Computed values

Formula & Space group & Case & expt. & Method & Remark & Result \\
\hline
Ru3Al & Fm-3m & - & - & DFT-PBEsol & - & lowest optical phonon at the zone centre (negative if imaginary) 193.0 cm⁻¹ \\
Zr2Ni4ZnAl & P-3m1 & - & - & DFT (r2SCAN) & - & density of states within about 0.2 eV of the Fermi level 0.675 states/eV per atom \\
Ni2AuCu & #123 & - & - & r²SCAN-L & - & volume 12.8 Å³/atom \\
C54 TiSi2 & - & - & volume 14.14 Å³/atom (diffraction) & optPBE-vdW & - & volume 14.4 Å³/atom \\
YSc2In2N5 & #8 & +1.5% biaxial strain parallel to (001) & - & DFT-PBEsol & - & static dielectric constant 60.1 \\
3C-Ag & - & - & - & hybrid DFT (HSE06) & - & density of states within about 0.2 eV of the Fermi level 0.233 states/eV per atom; mean Fermi velocity 16.22 10⁵ m/s \\
rock-salt SnSe & #225 & -4.5% [111] uniaxial strain, lateral dimensions fixed & - & DFT-PBEsol & - & mean distance to the nearest neighbour 2.926 Å; shortest distance from Se to its first shell of neighbours 2.926 Å; longest distance from Se to its first shell of neighbours 2.926 Å \\
BaMg2Au2 & #139 & - & - & DFT-PBEsol & - & lowest optical phonon at the zone centre (negative if imaginary) 66.80 cm⁻¹ \\
FeCo3Ga4 & #123 & - & - & DFT (LDA) & doubtful & density of states within about 0.2 eV of the Fermi level 0.840 states/eV per atom; spin polarisation near the Fermi level -31.95 % \\
chalcopyrite CuBSe2 & - & +0.5% biaxial strain parallel to (001) & - & DFT (r2SCAN) & - & strain normal to the (001) plane -0.535 % \\
InGaAl2AsPSb2 & P1 & - & - & hybrid DFT (HSE06) & - & volume 26.5 Å³/atom \\
CsKRb2Mg4P4 & #107 & biaxially strained by +2% in the (100) plane, cell otherwise fixed & - & DFT-PBEsol & - & lowest optical phonon at the zone centre (negative if imaginary) 58.55 cm⁻¹; mean electronic relative permittivity 6.392; long-wavelength refractive index (mean over directions) 2.528 \\